DFT results

| formula | space group | system | method | remark | result | lab value |
|---|---|---|---|---|---|---|
| rhombohedral Li7TaO6 | #146 | +2.4% uniaxial strain parallel to [0001] | r2SCAN meta-GGA | - | static relative permittivity 13 | - |
| tetragonal Cd4Cu4As3P | #107 | constrained to the Mg4Cu4As3P lattice | DFT (PBEsol) | - | mean nearest-neighbour (NN) spacing 2.504 Å; avg. NN distance at the Cd site (9 neighbors) 2.804 Å | - |
| ZnIn2SnN4 | I-4 | - | HISS | - | calculated E_gap 1.5 eV | - |
| Pt4Pd | R-3m | - | EAM (force field) | - | volume 15 Å3/atom | - |
| trigonal BaLaPt2Bi2 | #164 | - | SevenNet-0 (machine-learned potential) | - | formation energy per atom -0.9 eV per atom | - |
| wurtz-kesterite copper zinc silicon sulfide | - | - | HSE06 hybrid DFT | - | volume 18 Å3/atom | Cu2ZnSiS4 (Pmn21): volume = 18.26 Å³/atom (296 K, diffraction) |
| trigonal Cd3Hg3S2Se4 | #156 | - | AM05 | - | volume 28 Å3/atom | - |
| cubic Cu3GeN | #221 | - | PET-OMat-S (machine-learned potential) | - | formation energy per atom 0.4 eV per atom | - |
| PbMgCd2Zn2Se6 | Cm | - | r²SCAN+SOC | - | me* 0.33 m_0 | - |
| antifluorite dimagnesium carbide | - | - | TASK | - | calculated min. direct gap 2.561 eV | - |
| tetragonal BeCd3Se4 | #121 | - | DFT (PBEsol) | without LO-TO splitting | top zone-centre optical mode 459 cm^-1 | - |
| La6SnSiC2 | Fm-3m | - | DFT (PBEsol) | - | calculated E_gap 0.0 eV | - |
| MgTaIr2 | Pmmm | - | r2SCAN meta-GGA | - | DOS near EF (about ±0.2 eV) 0.437 states/eV per atom; ⟨vF⟩ 5.571 10⁵ m/s; G_VRH 100.3 GPa; Young's modulus (Voigt–Reuss–Hill average) 258.3 GPa; Poisson's ratio (Voigt–Reuss–Hill average) 0.288; polycrystalline P-wave velocity 4.617 km s⁻¹ | - |
| tetragonal InMnSn | #129 | - | AM05 | doubtful | spin polarization ratio near the Fermi energy -26.60 % | - |
| BaMgAgBi | F-43m | - | TM | - | DOS near EF (about ±0.2 eV) 0.215 states/eV per atom; ⟨vF⟩ 5.204 10⁵ m/s | - |
| hexagonal Zr3IrCoNiAl3 | #174 | - | DFT (PBEsol) | - | lowest zone-center optical phonon frequency (negative if imaginary) 129.4 cm^-1; basal-plane resistivity due to electron-phonon scattering at 300 K 123.3 μΩ·cm; c-axis ρe-ph at 300 K 18.24 μΩ·cm; e-ph coupling constant 0.349; electronic mean free path at T = 300 K 4.477 nm | - |